First-principles data

NaCl-type mercury telluride was studied in HISS, where its calculated band gap equals 0.00 eV. Experiment gives HgTe (F-43m) a band gap of 0 eV (a semimetal, at an unstated temperature).
Within HSE06, a slab cut parallel to the (10-10) plane of AuGa (≈10 Å thick, Ga → In substitution at the outermost Ga sites) is found to have a calculated band gap of 0.00 eV.
LiPbTeF (P4/nmm) was studied in vdW-DF-cx, where its calculated band gap equals 1.12 eV.
The (001) surface of Pb4Se3Te (P21/m) (10.1 Å film) was studied in SCAN, where its calculated band gap equals 1.12 eV.
Within AM05, MgAuZn2 (I-4m2) is found to have a calculated band gap of 0.00 eV.
Within HISS, the (11-20) RbTlI<sub>2</sub> surface (R3m) (14.7 Å thick layer) is found to have a calculated band gap of 3.91 eV.
the (11-20) IrRhCoNi surface (R3m) (7.9 Å thick layer) was studied in HISS, where its calculated band gap equals 0.00 eV.
the (10-11) Cu<sub>7</sub>Al<sub>6</sub> surface (R-3m) (4.1 Å thick layer) was studied in r²SCAN, where its calculated band gap equals 0.00 eV.
the (11-20) dhcp iron monohydride surface (5.2 Å thick layer) was studied in HSE06, where its calculated band gap equals 0.00 eV.
RhNi (I41/amd) was studied in r²SCAN+SOC, where its calculated band gap equals 0.00 eV.
Within HSE06, the (1 0 0) Ti<sub>4</sub>Fe surface (I4/m) (14.1 Å thick layer) is found to have a calculated band gap of 0.00 eV.
Ag2S3 (Fdd2) was studied in HISS, where its calculated band gap equals 2.44 eV.
Within HSEsol, the (11-20) SrIrNiZn surface (R3m) (6.3 Å thick layer) is found to have a calculated band gap of 0.00 eV.
ZrPtS<sub>3</sub>Se (P3m1) was studied in HSE06+D3(BJ), where its calculated band gap equals 0.91 eV.
Within LDA, NiAgCuAl<sub>4</sub> (Pm) is found to have a calculated band gap of 0.00 eV.
Cd8ZrTi3O16 (P2) was studied in PBEsol, where its calculated band gap equals 1.82 eV.